{"compound": "monoclinic NaTlCdS2", "space_group": "#12", "method": "DFT-LDA", "ΔEf [eV atom⁻¹]": -0.77}
{"compound": "epsilon-MoO3", "system": "-0.75% strain applied along the [001] axis", "method": "r2SCAN+rVV10", "remark": "without LO-TO splitting", "ω_max(Γ) [cm^-1]": 1048, "expt.": "unstrained MoO3 (orthorhombic alpha, Pnma): highest zone-centre phonon 996 cm⁻¹ (300 K, micro-Raman)"}
{"compound": "monoclinic ZnGa2S4", "space_group": "#12", "system": "same cell size and shape as NiGa2S4", "method": "r2SCAN+rVV10", "ω_max(Γ) of the simulation cell [cm^-1]": 478.2}
{"compound": "trigonal Cr2WRh9", "space_group": "#164", "method": "DFT (PBEsol)", "vt (polycrystal) [km/s]": 3.774, "elastic Debye temperature θD [K]": 524.7}
{"compound": "rhombohedral In4NAs2P", "space_group": "#160", "method": "DFT (PBEsol)", "C33 [GPa]": 127.8, "C44 [GPa]": 23.95, "Poisson's ratio (Hill)": 0.329, "empirically predicted hardness HV [GPa]": 3.855, "isotropic aggregate VP [km/s]": 4.216, "vt (polycrystal) [km/s]": 2.128}
{"compound": "hexagonal SrO", "space_group": "#194", "system": "initial space group P63/mmc", "method": "HSE06 hybrid DFT", "theoretical min. direct gap [eV]": 3.931, "expt.": "SrO (phase not stated): smallest direct gap 5.79 eV (2 K, at X)"}
{"compound": "monoclinic Rb2I2BrCl", "space_group": "#8", "system": "shear strain of +2.25% between the [001] and [010] directions", "method": "DFT (PBEsol)", "minimum optical phonon frequency ω_min at the Γ point (imaginary modes negative) [cm^-1]": 22.02, "mean electronic dielectric constant ε∞": 3.447, "zero-frequency electronic refractive index (directional average)": 1.857}
{"compound": "tetragonal Sr2GeSiN4", "space_group": "#82", "method": "AK13", "hole effective mass mh* harmonically averaged over directions [m0]": 1.463}